Computed values

crystal & symmetry & case & method & remark & result & experiment \\
\hline
Ga5AlP2As4 & R3 & at 2 GPa & PBEsol+D3 & - & me* 0.13 m₀ & - \\
Al₂NP & P6̄m2, No. 187 & - & PBE+D2 & - & computed minimum direct band gap 0.574 eV & - \\
Fe2PtPd9 & P4/mmm & on the lattice of Fe2PtNi9 & r²SCAN & - & computed electronic band gap 0.00 eV & - \\
Ga₃Ir₄Si & Im3̄m, No. 229 & - & PET-MAD-S 1.6 (machine-learned potential) & - & heat of formation -0.41 eV atom⁻¹ & - \\
hexagonal Gd2O3 & P-3m1 & - & PBE & - & B0 133 GPa & Gd2O3 (Ia-3): bulk modulus 134 GPa (powder, equation of state) \\
Al₃Ga₂CuO₈ & P1, No. 1 & - & r²SCAN & - & me* 0.53 m₀ & - \\
ordered W₀.₅Mo₀.₅Se₀.₅Te₁.₅ & P3m1, No. 156 & +1.2% equibiaxial strain in (0001) & rev-vdW-DF2 & - & cell volume per atom 24.7 Å³/atom & - \\
Ti₂ZrPb₃O₉ & Pm, No. 6 & - & r²SCAN & - & heat of formation -2.59 eV atom⁻¹ & - \\
wurtzite BP & - & -1.5% strain applied along the [112̄0] axis & GW (G₀W₀@PBE) & - & computed minimum direct band gap 3.419 eV & BP (F-43m): smallest direct gap 4.25 eV (film, photo- and electroreflectance) \\
GaAl₂In₃S₆ & - & 2D sheet & HSE06@PBE & - & computed electronic band gap 2.96 eV & - \\
TaNb₂TiO₈ & Pm, No. 6 & -0.8% equibiaxial strain in (010) & r²SCAN & - & a-axis lattice constant 4.790 angstrom; lattice constant b 2.978 angstrom; cell parameter along the c axis 9.610 angstrom; mass per unit volume 6.573 g/cc; mean nearest-neighbour (NN) spacing 1.965 angstrom; shortest Ta–neighbor distance in the first coordination shell 1.988 angstrom & - \\
Co₂RuV₃Si₃ & Imm2, No. 44 & +1.2% equibiaxial strain in (001) & CHGNet 0.3.0 (machine-learned potential) & - & cell volume per atom 14.9 Å³/atom & - \\
W3MoTe8 & Pm & -3% uniaxial strain along [100] & PBE+D3(BJ) & - & a-axis lattice constant 6.091 angstrom; lattice constant b 3.506 angstrom; cell parameter along the c axis 13.73 angstrom; mass per unit volume 9.446 g/cc; mean nearest-neighbour (NN) spacing 2.737 angstrom; shortest Te–neighbor distance in the first coordination shell 2.713 angstrom & - \\
orthorhombic FeSe & Cmme & +1.5% biaxial strain in the (001) plane & rVV10 & - & net spin moment 0.00 μ_B/atom & - \\
WHfTe4 & - & sheet, +1.5% biaxial strain in its plane & MACE-MPA-0 (machine-learned potential) & - & E_strained − E_unstrained 3.479 meV per atom; average in-plane stress (tensile positive) 0.939 N/m & - \\
ordered Ta₀.₅Nb₀.₅WS₂Se₂ & P6̄m2, No. 187 & - & GFN1-xTB (tight binding) & without LO-TO splitting & maximum zone-center phonon frequency (no LO-TO splitting) 358 1/cm & - \\
In3PAs2 & C2221 & - & r²SCAN & - & mass per unit volume 5.279 g/cc; mean nearest-neighbour (NN) spacing 2.591 angstrom; a-axis lattice constant 6.042 angstrom; lattice constant b 18.11 angstrom; cell parameter along the c axis 6.041 angstrom & - \\
Pt₂Fe₃Re₃ & Amm2, No. 38 & -4.5% strain applied along the [001] axis & PET-OMat-S (machine-learned potential) & - & cell volume per atom 13.4 Å³/atom & - \\
GaAl₅P₆ & P31m, No. 157 & -0.8% equibiaxial strain in (0001) & PBE & without LO-TO splitting & maximum zone-center phonon frequency (no LO-TO splitting) 436 1/cm & - \\
Ca2MnIn8 & P4/mmm & - & PBE & - & cell volume per atom 25.4 Å³/atom & - \\
CdF2 & - & sheet, +3.2% uniaxial strain along a shortest lattice vector & PBE & doubtful & hole effective mass (harmonic mean over directions) 2.145 m₀ & - \\
ordered WSe₀.₇₅Te₁.₂₅ & P3m1, No. 156 & +0.8% equibiaxial strain in (0001) & rev-vdW-DF2 & - & cell volume per atom 23.8 Å³/atom & - \\
ZrHf2C3 & P-3m1 & on the lattice of ZrTa2C3 & PBEsol & - & mean nearest-neighbour (NN) spacing 2.252 angstrom; average of the 6 shortest interatomic distances from the Hf site 2.250 angstrom & - \\
ordered ReS₁.₅Se₀.₅ & P3m1, No. 156 & - & PBE & - & DOS near EF (about ±0.2 eV) 0.771 states/eV per atom & - \\
ScGa2In3N6 & C2/m & +3% uniaxial strain along [001] & PBEsol & - & computed electronic band gap 0.92 eV & - \\
bunsenite (NiO) & - & - & r²SCAN & doubtful & DOS near EF (about ±0.2 eV) 0.880 states/eV per atom; average electron speed at the Fermi level 4.248 10⁵ m/s & - \\
Sn₃TiS₇Te & R3m, No. 160 & -1.5% equibiaxial strain in (0001) & PBE & - & a-axis lattice constant 7.569 angstrom; cell parameter along the c axis 17.65 angstrom; mass per unit volume 4.302 g/cc; mean nearest-neighbour (NN) spacing 2.547 angstrom; shortest Te–neighbor distance in the first coordination shell 2.901 angstrom; maximum distance from Te to its first-shell neighbors 2.901 angstrom & - \\
α-quartz SiO₂ & - & -1.5% equibiaxial strain in (0001) & MACE-MPA-0 (machine-learned potential) & - & cell volume per atom 13.0 Å³/atom & unstrained SiO2 (P3221): volume 12.56 Å³/atom (298 K, diffraction) \\
AuSn & Pm-3m & - & MACE-MPA-0 (machine-learned potential) & - & heat of formation -0.06 eV atom⁻¹ & AuSn (NiAs type, P63/mmc): formation enthalpy -30.1 kJ/mol (298 K) \\
GaAs & P6₃/mmc, No. 194 & - & PBE+D3 & - & B0 75 GPa & GaAs (F-43m): bulk modulus 75.5 GPa \\
zinc-blende ZnSe & - & - & PBE+U & - & cell volume per atom 23.2 Å³/atom & volume 22.55 Å³/atom (diffraction) \\
hcp Ag & - & -0.5% strain applied along the [0001] axis & SCC-DFTB (tight binding) & - & DOS near EF (about ±0.2 eV) 0.354 states/eV per atom; average electron speed at the Fermi level 10.71 10⁵ m/s; E_strained − E_unstrained 0.073 meV per atom; uniaxial stress σ (positive in tension) -0.426 GPa & - \\